{"compound": "SnTiS4", "system": "nanosheet", "method": "PBE", "ionization energy [eV]": 6.4}
{"compound": "defect chalcopyrite mercury gallium selenide", "space_group": "I-4", "method": "GW (G₀W₀@PBE)", "computed E_gap [eV]": 1.8, "observed": "band gap = 1.95 eV"}
{"compound": "BaSrNiWO6", "space_group": "F-43m", "method": "r2SCAN", "lattice parameter a [Å]": 7.989, "density ρ [g/cm3]": 7.339, "⟨dNN⟩ [Å]": 2.122, "min. Sr–1NN distance [Å]": 2.826, "maximum first-shell Sr–neighbour separation r_max [Å]": 2.826}
{"compound": "Sn2HfSiO8", "space_group": "Cmmm", "system": "ε_biax = +1.5% in the (001) plane", "method": "revTPSS", "reciprocal of the direction-averaged inverse hole effective mass [m₀]": 1.839, "strain energy [meV/atom]": 4.652, "average in-plane normal stress (+ tensile, − compressive) [GPa]": 5.098}
{"compound": "ferroelectric lithium tantalate", "space_group": "R3c", "method": "PBEsol", "remark": "without LO-TO splitting", "highest phonon wavenumber at q = 0 (without LO–TO splitting) [cm-1]": 906}
{"compound": "BeGeAs2", "space_group": "P3m1", "method": "PBEsol", "E_form [eV/atom]": -0.1}
{"compound": "manganese selenide", "space_group": "Cmc2_1", "method": "PBE", "maximum site-projected spin moment [μ_B]": 4.463}
{"compound": "sulfur", "space_group": "P3_121", "system": "ε_biax = +1.5% in the (0001) plane", "method": "PBE+D3", "cell volume per atom [Å³ per atom]": 28, "observed": "unstrained S (Fddd): volume = 25.76 Å³/atom (298 K, diffraction)"}
{"compound": "tantalum phosphide", "space_group": "P-6m2", "method": "PET-OMat-S (machine-learned potential)", "compression modulus [GPa]": 197, "observed": "TaP (I41md): bulk modulus = 225 GPa (synchrotron XRD in a diamond anvil cell)"}
{"compound": "L10 iron platinum", "system": "ε_biax = +1% in the (001) plane", "method": "PW91", "D(E) averaged from about 0.2 eV below to about 0.2 eV above EF [states/eV per atom]": 0.632, "average Fermi velocity [10⁵ m/s]": 5.207, "spin polarisation in the vicinity of the Fermi level [%]": -32.98, "maximum site-projected spin moment [μ_B]": 2.877, "observed": "FePt (P4/mmm): ordered moment = 2.8 μB (for Fe, by neutron diffraction, on a bulk sample)"}
{"compound": "Ge2SnTiO6", "space_group": "P4/mmm", "method": "PBE", "computed E_gap [eV]": 1.5}
{"compound": "Pt2Mn3Fe5", "space_group": "R-3m", "method": "PBE", "D(E) averaged from about 0.2 eV below to about 0.2 eV above EF [states/eV per atom]": 1.469, "spin polarisation in the vicinity of the Fermi level [%]": -0.70, "maximum site-projected spin moment [μ_B]": 2.767}
{"compound": "Mo4Ti4C5", "space_group": "Cm", "method": "PET-OMAD-S (machine-learned potential)", "shear modulus (VRH average) [GPa]": 110.5, "Young's modulus E in the Hill approximation [GPa]": 283.3}
{"compound": "HfSe", "space_group": "P-6m2", "method": "PBEsol", "D(E) averaged from about 0.2 eV below to about 0.2 eV above EF [states/eV per atom]": 0.096}
{"compound": "Ti2NbHfO8", "space_group": "Cmm2", "system": "external pressure of 5 GPa", "method": "PBEsol", "remark": "doubtful", "D(E) averaged from about 0.4 eV below to about 0.4 eV above EF [states/eV per atom]": 0.348, "spin polarisation in the vicinity of the Fermi level [%]": 31.89}
{"compound": "NbSc3N4", "space_group": "Pm-3m", "method": "PET-OMAD-S (machine-learned potential)", "remark": "without LO-TO splitting", "highest phonon wavenumber at q = 0 (without LO–TO splitting) [cm-1]": 554}
{"compound": "PtZrGe", "space_group": "F-43m", "method": "GW (G₀W₀@PBE)", "computed E_gap [eV]": 1.7}
{"compound": "ZnCdTe2", "space_group": "P-4m2", "method": "PBEsol", "lowest Γ-point phonon frequency excluding acoustic modes (imaginary reported as negative) [cm-1]": 42.86}
{"compound": "Sc2Ge2Te5", "space_group": "P-3m1", "system": "ε_biax = -1% in the (11-20) plane", "method": "r2SCAN+rVV10", "strain perpendicular to the (11-20) plane [%]": 0.486}
{"compound": "Mn2Ti Laves phase", "system": "ε_biax = -1.5% in the (0001) plane", "method": "rSCAN", "D(E) averaged from about 0.4 eV below to about 0.4 eV above EF [states/eV per atom]": 1.179}
{"compound": "silver tellurite", "space_group": "C2/m", "method": "PBEsol", "remark": "doubtful", "reciprocal of the direction-averaged inverse hole effective mass [m₀]": 1.096}
{"compound": "Zn2CuO3", "space_group": "Imm2", "method": "PBE", "D(E) averaged from about 0.2 eV below to about 0.2 eV above EF [states/eV per atom]": 0.584, "spin polarisation in the vicinity of the Fermi level [%]": -72.02, "maximum site-projected spin moment [μ_B]": 0.549}
{"compound": "vacancy-ordered double perovskite cesium hexaiodostannate", "system": "+1% biaxial (110) strain at constant perpendicular cell length", "method": "HSE06@PBE", "computed E_gap [eV]": 1.0}
{"compound": "MoTiSr2O6", "space_group": "I4/m", "system": "ε_biax = +2% in the (110) plane", "method": "LDA", "computed E_gap [eV]": 0.0}
{"compound": "Mo2CrTaN4", "space_group": "P-6m2", "system": "-1.5% uniaxial deformation along [11-20]", "method": "PET-OMat-S (machine-learned potential)", "cell volume per atom [Å³ per atom]": 10}
{"compound": "Ni2Pd2SiGe3", "space_group": "Pm", "method": "PBEsol", "E_form [eV/atom]": -0.5}
{"compound": "SnSb2O6", "space_group": "R3", "method": "PBE+D3(BJ)", "cell volume per atom [Å³ per atom]": 15}
{"compound": "WZr4Si5", "space_group": "R-3m", "method": "r2SCAN", "E_form [eV/atom]": -0.5}
{"compound": "CrLi3Rb2O4", "space_group": "Ibam", "method": "r2SCAN", "maximum site-projected spin moment [μ_B]": 2.730}
{"compound": "BiSbSeTe2", "system": "nanosheet, uniaxial ε = -1.5% along the shortest lattice translation", "method": "r2SCAN", "computed direct gap Eg,dir [eV]": 1.248}
{"compound": "Ru2Ge3", "space_group": "P-4c2", "method": "r2SCAN", "lattice parameter a [Å]": 5.740, "cell length c [Å]": 9.275, "density ρ [g/cm3]": 9.130, "⟨dNN⟩ [Å]": 2.413, "observed": "a = 5.67, c = 9.184 Å (diffraction); Ru2Ge3 (orthorhombic, Pbcn): density = 9.23 g/cm³"}
{"compound": "clinoenstatite (MgSiO3)", "space_group": "P21/c", "method": "PBEsol", "lattice parameter a [Å]": 9.396, "lattice parameter b [Å]": 8.830, "cell length c [Å]": 5.177, "density ρ [g/cm3]": 3.192, "⟨dNN⟩ [Å]": 1.699, "conventional unit cell angle β [degrees]": 103.4, "observed": "a = 9.607, b = 8.815, c = 5.169 Å (299 K, X-ray powder diffraction, on the paper's own axes), density = 3.18 g/cm³ (monoclinic)"}